3C-SiC | LDA | volume 10 Å³ per atom; vs experimental value: volume 10.35 Å³/atom (diffraction)
zinc-blende GaAs, -1.2% biaxial strain in the (110) plane | r²SCAN | volume 23 Å³ per atom; vs experimental value: unstrained GaAs (F-43m): volume 22.59 Å³/atom (diffraction)
MgCdS2 (space group R-3m), -2.4% uniaxial strain along [11-20] | PBE (remark: without LO-TO splitting) | highest zone-center phonon 277 cm⁻¹
AlPO4 (space group P6_3mc), -1.2% biaxial strain in the (0001) plane | PBE | electron effective mass 0.61 electron masses
HfSi5N8 (space group Pm) | GFN1-xTB (tight binding) | hole mass (harmonic mean over directions) 2.451 m_e
Sr2Ga3Al5 (space group P2), at 4 GPa | PBE+D3(BJ) | volume 20 Å³ per atom
GaS (space group P-6m2), +1.5% biaxial strain in the (0001) plane | CHGNet 0.3.0+D3(BJ) (machine-learned potential) | energy relative to the unstrained cell 3.192 meV/atom | mean in-plane stress, positive in tension 1.497 GPa
Ge2PBr, two-dimensional crystal | PBE | electron effective mass 0.17 electron masses